Simulation summary

We ran DFT (PBEsol) on CCdN2 in No. 166 and found that its bulk modulus K is 98 GPa. We ran DFT-LDA on NdPt3 in No. 221 and found that its atomic volume is 17 A^3/atom. Experimentally, NdPt3 (Pm-3m) has a volume of 16.72 Å³/atom (diffraction). We ran r²SCAN+rVV10 on a Cu4P8Si(121) slab in No. 88 and found that its surface formation energy is 1.0 J/m^2. When Bi2MnTe4 in R-3m is calculated with r²SCAN+rVV10, the exfoliation energy is 18.9 meV Å⁻².